CuAl2-type Ta2Ni: calculated and measured properties

### Volume
| source | value | notes |
|---|---|---|
| PET-OMat-S (machine-learned potential) | 15.62 Å³/atom | calculated |
| r2SCAN | 15.45 Å³/atom | calculated |
| PET-MAD-S 1.6 (machine-learned potential) | 15.33 Å³/atom | calculated |
| SCAN+rVV10 | 15.08 Å³/atom | calculated |
| HISS | 15.35 Å³/atom | calculated |
| MS-PBEl | 15.28 Å³/atom | calculated |
| LDA | 14.82 Å³/atom | calculated |
| r2SCAN+SOC | 15.43 Å³/atom | calculated |
| SevenNet-l3i5 (machine-learned potential) | 15.74 Å³/atom | calculated |
| SOGGA | 15.13 Å³/atom | calculated |
| PBE | 15.74 Å³/atom | calculated |
| PBEsol | 15.21 Å³/atom | calculated |
| HSE06 | 15.44 Å³/atom | calculated |
| BEEF-vdW | 15.81 Å³/atom | calculated |
| experiment | 15.69 Å³/atom | diffraction |
| experiment | 15.55 Å³/atom | diffraction |

### Melting point
| source | value | notes |
|---|---|---|
| r2SCAN | 1862 K | calculated |
| experiment | 1788 °C, or 2061 K | incongruent |

### Lattice constant a
| source | value | notes |
|---|---|---|
| r2SCAN | 6.189 Å | calculated |
| LDA | 6.121 Å | calculated |
| PBEsol | 6.162 Å | calculated |
| PBE | 6.231 Å | calculated |
| experiment | 6.216 Å | diffraction |
| experiment | 6.197 Å | diffraction |

### Band gap
| source | value | notes |
|---|---|---|
| vdW-DF-cx | 0.00 eV | calculated |
| HSE06 | 0.00 eV | calculated |
| LDA (VWN) | 0.00 eV | calculated |
| HSE12 | 0.00 eV | calculated |
| MS-PBEl | 0.00 eV | calculated |
| r2SCAN | 0.00 eV | calculated |
| AM05 | 0.00 eV | calculated |
| rVV10 | 0.00 eV | calculated |
| PBE | 0.00 eV | calculated |
| LDA | 0.00 eV | calculated |
| optB86b-vdW | 0.00 eV | calculated |
| revPBE | 0.00 eV | calculated |
| PBEsol | 0.00 eV | calculated |
| HISS | 0.00 eV | calculated |
| experiment | 0 eV | C16, a metal, no gap |

### Lattice constant c
| source | value | notes |
|---|---|---|
| LDA | 4.771 Å | calculated |
| PBE | 4.863 Å | calculated |
| PBEsol | 4.809 Å | calculated |
| r2SCAN | 4.842 Å | calculated |
| experiment | 4.86 Å | diffraction |
| experiment | 4.872 Å | diffraction |

### Superconducting temperature
| source | value | notes |
|---|---|---|
| r2SCAN | 1.6 K | calculated |
| PBEsol with spin–orbit coupling, by Allen and Dynes formula | 3.2 K | calculated |
| Eliashberg theory (on r2SCAN's linear response, with PBEsol's spin-orbit correction), by isotropic Eliashberg theory | 1.7 K | calculated |
| anisotropic Eliashberg theory in PBEsol | 2.6 K | calculated |
| isotropic Eliashberg theory in PBEsol | 2.4 K | calculated |
| r2SCAN, by McMillan's formula | 1.8 K | calculated |
| PBEsol with spin–orbit coupling | 2.8 K | calculated |
| r2SCAN, by Allen and Dynes formula | 1.9 K | calculated |
| PBEsol with spin–orbit coupling, by McMillan's formula | 3.1 K | calculated |
| experiment | 0.9 K | C16 |